Calculated properties

Li<sub>3</sub>NaCl<sub>3</sub>Br in Pm-3m, #221 by LDA (VWN) → computed band-gap energy 5.25 eV
CaPd2Ga3 in P6/mmm by HSE12+SOC → computed band-gap energy 0.00 eV
3R-silver indium oxide, uniaxial strain ∥ [11-20]: +1% by r2SCANh → computed band-gap energy 1.46 eV [expt.: unstrained AgInO2 (3-layer polytype, R-3m): band gap 2.1 eV (powder, diffuse reflectance)]
HfFeIrAl in F-43m by HSE06 → computed band-gap energy 1.51 eV
iron palladium in I4<sub>1</sub>/amd, #141, under biaxial strain of +0.5% in the (001) plane by r2SCAN → computed band-gap energy 0.00 eV
Li2Sr2PAs in P-6m2 by r2SCAN+D3(BJ) → computed band-gap energy 1.69 eV
Zn6S2TeSe3 in P1, +1.5% uniaxial strain along [001] by PBEsol → computed band-gap energy 1.26 eV
GaAgMgTe<sub>3</sub> in Cm, #8 by WC → computed band-gap energy 0.16 eV
elemental fluorine in P6<sub>3</sub>/m, #176 by GW (G0W0@PBEsol) → computed band-gap energy 11.12 eV
LuY<sub>3</sub>Ba<sub>4</sub>O<sub>10</sub> in Cm, #8, under biaxial strain of -2% in the (010) plane by DSH+SOC → computed band-gap energy 5.46 eV
rhombohedral perovskite potassium metaniobate by ωB97X → computed band-gap energy 9.25 eV
AgAlSiSe4 in I-4, +2% uniaxial strain along [001] by PBEsol+SOC → computed band-gap energy 1.71 eV
zinc-blende beryllium monoxide, under biaxial strain of +3% in the (001) plane by PBEsol → computed band-gap energy 6.20 eV [expt.: unstrained BeO (wurtzite, P63mc): band gap 10.6 eV]
magnesium carbodiimide in R-3m, #166 by HSE06 → computed band-gap energy 5.05 eV
wolframite-type gallium orthotantalate, under biaxial strain of -1.2% in the (001) plane by B3LYP → computed band-gap energy 5.38 eV [expt.: unstrained GaTaO4 (P2/c): band gap 4.61 eV (powder, diffuse reflectance)]
HfPt4Se9Te in P3m1 by HSE06 → computed band-gap energy 0.00 eV